DFT results

With PET-OMAD-S (machine-learned potential), we obtain for Zn7SeTe6 (R-3m) (remark: without LO-TO splitting) a highest zone-center phonon frequency of 153 cm⁻¹.
With HSEsol, we obtain for a sheet of PtS2 (platinum disulphide) (lattice fixed to that of PtSe2) an ionization potential of 6.87 eV.
Calculations on TiWO5 (Amm2) with PBE (remark: doubtful: it includes the strain energy of another functional's geometry) yield a formation energy of -2.40 eV per atom.
Calculations on wurtzite indium monoantimonide with PBEsol (remark: without LO-TO splitting) yield a highest zone-center phonon frequency of 175 cm⁻¹. Experiment gives InSb (F-43m) a highest zone-centre phonon of 184.8 cm⁻¹.